Calculated properties

PtPdNi2Ge4 (Pm) was studied in DFT-PBE, where its volume equals 15 A^3/atom. orthorhombic FeB4 was studied in SCAN, where its volume equals 7 A^3/atom. In experiments on FeB4 (Pnnm), the volume is 7.28 Å³/atom (diffraction). Within MACE-MPA-0 (machine-learned potential), TiSn3S8 (R-3m) is found to have a volume of 23 A^3/atom. Within DFT-r2SCAN, Ti6CN5 (C2/m) (+1% biaxial strain in the (100) plane) is found to have a volume of 10 A^3/atom. Hf4ZrW3C8 (Cm) was studied in DFT-PBEsol, where its volume equals 11 A^3/atom. TiMoMn2 (Fm-3m) was studied in revPBE, where its volume equals 13 A^3/atom. MnZn2VF10 (P21/c) was studied in PBE+U, where its volume equals 13 A^3/atom. Within DFT (LDA), ZrGe2SiO8 (Cmm2) is found to have a volume of 10 A^3/atom. Within DFT-PBE, rutile HfO2 (P42/mnm) is found to have a volume of 13 A^3/atom. Measurements on HfO2 (P21/c) find a volume of 11.53 Å³/atom (diffraction). Within PET-OMAD-S (machine-learned potential), LiCuO (I4/mmm) is found to have a volume of 11 A^3/atom. As measured, LiCuO (I4/mmm) has a volume of 11.50 Å³/atom (diffraction). Within PBE+U, Ba2EuGd4O9 (R3) is found to have a volume of 18 A^3/atom. Ga2AlAs3 (I-4m2) was studied in RPBE, where its volume equals 24 A^3/atom. Within PET-MAD-S 1.6 (machine-learned potential), La2ScAlO6 (P4/mmm) (pressure: 5 GPa) is found to have a volume of 12 A^3/atom. Within PET-OMAD-S (machine-learned potential), GaAl2P3 (C2221) is found to have a volume of 20 A^3/atom. cubic SrSnO3 was studied in DFT-PBE, where its volume equals 14 A^3/atom. Measurements on SrSnO3 (Pnma) find a volume of 13.07 Å³/atom (diffraction). Within DFT-PBEsol, GeSiCSn (Pmm2) (pressure: 10 GPa) is found to have a volume of 16 A^3/atom.